Computed values

When Heusler SnCo2Ti (space group #225) is calculated with r²SCAN, the bulk modulus is 172 GPa.
We ran revPBE on O3-CoLiO2 and found that its bulk modulus is 141 GPa. Experimentally, CoLiO2 (R-3m) has a bulk modulus of 149.2 GPa.
We ran PET-OMAD-S (machine-learned potential) on HgZnSTe (space group #160) and found that its bulk modulus is 53 GPa.
When ordered GaP0.5As0.5 (space group #156) (on the lattice of In2PAs) is calculated with LDA, the bulk modulus is 22 GPa.
When ordered Pd2Ge0.5Si0.5 (space group #31) is calculated with SevenNet-0 (machine-learned potential), the bulk modulus is 152 GPa.
When CoRh (space group #227) is calculated with MACE-MPA-0 (machine-learned potential), the bulk modulus is 224 GPa.
When TiAlN2 (space group P4/mmm) is calculated with GGA-PBEsol, the bulk modulus is 274 GPa.
We ran MACE-MPA-0 (machine-learned potential) on B2 TiRu (space group Pm-3m) and found that its bulk modulus is 232 GPa.
When VWZr2N4 (space group #8) is calculated with PET-OMAD-S (machine-learned potential), the bulk modulus is 272 GPa.
When SnSrRb2Br6 (space group #14) is calculated with SevenNet-0 (machine-learned potential), the bulk modulus is 15 GPa.
We ran MACE-MPA-0 (machine-learned potential) on GePb9 (space group #160) and found that its bulk modulus is 29 GPa.
We ran GGA-PBEsol on fcc Pd and found that its bulk modulus is 206 GPa. Measurements on it find a bulk modulus of 190 GPa (powder, X-ray diffraction in a diamond anvil cell to 80 GPa).
We ran PET-OMat-S (machine-learned potential) on Cu2Au3Pd2Si3 (space group #10) and found that its bulk modulus is 128 GPa.
We ran GGA-PBEsol on CdSrNa2Sb2 (space group #26) and found that its bulk modulus is 31 GPa.
We ran SevenNet-l3i5 (machine-learned potential) on Sr3Si2P4 (space group #15) and found that its bulk modulus is 47 GPa.
When BiAuCs2I6 (space group #123) is calculated with MACE-MPA-0 (machine-learned potential), the bulk modulus is 15 GPa.
We ran PET-MAD-S 1.6+D3(BJ) (machine-learned potential) on ordered Hf0.5Ti0.5I4 (space group #3) and found that its bulk modulus is 13 GPa.
When ordered Ge0.25Si0.75 (space group #115) is calculated with revTPSS, the bulk modulus is 88 GPa.
When Co11Ta5 (space group #99) is calculated with MACE-MPA-0 (machine-learned potential), the bulk modulus is 211 GPa.
We ran GGA-PBE on ordered Sc0.5Al0.5N (space group #123) and found that its bulk modulus is 214 GPa.
When HgSiNAs (space group #156) is calculated with GGA-PBE, the bulk modulus is 75 GPa.
We ran TPSS on BaI2 (space group #225) and found that its bulk modulus is 19 GPa.
We ran SevenNet-0 (machine-learned potential) on NiCoF4 (space group #65) and found that its bulk modulus is 92 GPa.
When Ba2PbTiO6 (space group P4mm) is calculated with SevenNet-0 (machine-learned potential), the bulk modulus is 99 GPa.
When ordered Mg0.5Zn0.5Te (space group #156) is calculated with GGA-PBE, the bulk modulus is 38 GPa.
When MoW2Se9 (space group #65) is calculated with PET-OMAD-S (machine-learned potential), the bulk modulus is 61 GPa.
When CaF2-type NiSi2 is calculated with GGA-PBEsol, the bulk modulus is 159 GPa.
When Cu (space group #225) is calculated with CHGNet 0.3.0 (machine-learned potential), the bulk modulus is 171 GPa. In the lab, it shows a bulk modulus of 140 GPa (cold-drawn).
We ran PET-OMat-S (machine-learned potential) on ordered MoSi0.5Ge1.5 (space group #38) and found that its bulk modulus is 163 GPa.
When ordered CdSe0.5Te0.5 (space group #160) is calculated with bond-order (force field), the bulk modulus is 44 GPa.
When delafossite GaCuO2 (space group #166) is calculated with r²SCAN, the bulk modulus is 175 GPa. As measured, it has a bulk modulus of 202 GPa (delafossite, powder).
We ran MACE-MPA-0 (machine-learned potential) on CsCl-type RuSi (space group Pm-3m) and found that its bulk modulus is 308 GPa.